Calculated properties

The (001) surface of Sr7W4O19 (space group C2/m) was studied in r²SCAN+rVV10, where its surface energy γ equals 0.9 J m⁻². Within r²SCAN, MgHg2Te3 (space group Cc) is found to have a volume per atom of 35 Å³ per atom. Within r²SCAN, triclinic Cu4P3Se4 (space group No. 2) is found to have a net magnetic moment μ of 0.0 μ_B/atom. Within r²SCAN+rVV10, rhombohedral Bi4Te3S3 (space group No. 160) is found to have a theoretical density of 7.17 g/cm3, an energy above the lowest-energy combination of other phases of 15 meV atom⁻¹ and an E_coh of 3.02 eV/atom. SrLaMgRuO6 (space group P21) was studied in r²SCAN, where its flatness of the Wulff polyhedron equals 1.09. Within r²SCAN, rhombohedral Sc4SbS3 (space group No. 166) is found to have a theoretical density of 4.26 g/cm3, an energy above the lowest-energy combination of other phases of 55 meV atom⁻¹, an E_coh of 5.26 eV/atom and a N(E_F) of 0.49 per eV per atom. CrNi2B4 (space group Immm) was studied in r²SCAN, where its volume per atom equals 8 Å³ per atom. monoclinic Ra3V4O13 (space group No. 15) was studied in r²SCAN, where its particle elongation (Gibbs–Wulff construction) equals 1.08, its flatness of the Wulff polyhedron equals 1.27, its percentage area of the main crystallographic form in the equilibrium habit equals 32 %, its area-averaged γ of the equilibrium crystal shape (ECS) equals 0.49 J m⁻², its formation energy of a 5-nanometer particle equals -2.849 eV/atom and its sphericity of the Wulff shape equals 0.901. Within r²SCAN, Ti3SnB (space group Pm-3m) is found to have a net magnetic moment μ of 0.0 μ_B/atom. Within a search for surface states (r²SCAN), rhombohedral TlSbO3 (space group No. 148) is found to have a theoretical extent of unoccupied surface states into the band gap of 0.04 eV, a theoretical intrusion of filled surface bands into the bulk gap of 0.00 eV and a theoretical total extent of surface states into the band gap of 0.04 eV. tetragonal Co5Ir4 (space group No. 139) was studied in r²SCAN, where its net magnetic moment μ equals 1.1 μ_B/atom. Within r²SCAN, monoclinic Lu12Y11MoO26(O2)11 (space group No. 8) is found to have an enthalpy of formation of -3.1 eV/atom. TiNiP (space group Pnma) was studied in r²SCAN, where its net magnetic moment μ equals 0.0 μ_B/atom. The (1 1 0) facet of tetragonal ScPd4Au4 (space group No. 139) was studied in r²SCAN, where its workfunction equals 4.9 eV. tetragonal HgIn2Te4 (space group No. 121) was studied in r²SCAN+rVV10, where its volume per atom equals 35 Å³ per atom. Experiment gives HgIn2Te4 (I-4) a volume of 33.81 Å³/atom (diffraction). The (1 0 0) facet of cubic manganese gallium nitride (space group No. 221) was studied in r²SCAN (remark: on the Mn2N side of (100), next to Mn), where its energy of dissociatively adsorbed H2 with adjacent fragments, using the r²SCAN functional equals -0.38 eV and its H2 dissociation TS energy (r2SCAN) equals 0.39 eV. Within r²SCAN, cubic Mg6SiO8 (space group No. 225) is found to have an electronic part of the relative permittivity at the r²SCAN level of 2.87. The (0001) facet of trigonal zinc pertechnetate (space group No. 164) was studied in band alignment in G0W0 (on r²SCAN's bands), where its E_vac − E_VBM at the G0W0 level equals 10.24 eV and its electron affinity χ of the lowest-energy surface from G_0W_0 equals 4.44 eV. Within r²SCAN, monoclinic Y2Co (space group No. 12) is found to have an enthalpy of formation of -0.1 eV/atom. Mg3Si4O10F2 (space group P-1) was studied in r²SCAN+U, scaled to measurement, where its Mn²⁺ emission energy (r2SCAN+U) equals 1.72 eV. The (0001) facet of rhombohedral HgGa4Sb4Te (space group No. 160) was studied in r²SCAN (remark: may be polar), where its surface energy γ equals 0.5 J m⁻². Within r²SCAN, rhombohedral Sc50C25P (space group No. 166) (without spin polarization) is found to have a theoretical density of 3.18 g/cm3, an E_coh of 5.80 eV/atom and a N(E_F) of 0.663 per eV per atom. The (001) surface of FeCo2B (space group Pnma) was studied in r²SCAN, where its surface energy γ equals 2.7 J m⁻². Within r²SCAN, the (1 1 0) facet of triclinic ThTi7O16 (space group No. 1) is found to have a surface energy γ of 1.0 J m⁻². Within r²SCAN, MAX-phase Ti2GaC is found to have a G-modulus of 119 GPa and a Young's modulus of 283 GPa. orthorhombic CsAuTe (space group No. 51) was studied in r²SCAN, where its volume per atom equals 41 Å³ per atom. When it is measured, the volume is 39.55 Å³/atom (diffraction). A neutral S vacancy in SrCu2GeS4 (space group P3221) was studied in r²SCAN, where its net moment change per monovacancy (ΔM_vac) equals 0.00 Bohr magnetons. Within r²SCAN, triclinic BaY2Si2O7F2 (space group No. 2) is found to have a theoretical density of 4.63 g/cm3, an energy above the lowest-energy combination of other phases of -6 meV atom⁻¹ and an E_coh of 6.59 eV/atom. Within r²SCAN, orthorhombic Pd5Zn2Al (space group No. 55) is found to have a net magnetic moment μ of 0.0 μ_B/atom. Within r²SCAN+rVV10, CsSc(SeO3)2 (space group P63) is found to have a volume per atom of 17 Å³ per atom. When CsSc(SeO3)2 (Pnma) is measured, the volume is 17.12 Å³/atom (298 K, diffraction). rocksalt-derived Mg2NbN3 (space group No. 12) was studied in r²SCAN, where its theoretical band-gap energy equals 1.2 eV. hexagonal Hf10In3Sb3 (space group No. 189) was studied in r²SCAN+rVV10, where its theoretical density equals 12.04 g/cm3, its energy above the lowest-energy combination of other phases equals 20 meV atom⁻¹, its E_coh equals 5.63 eV/atom and its N(E_F) equals 0.44 per eV per atom.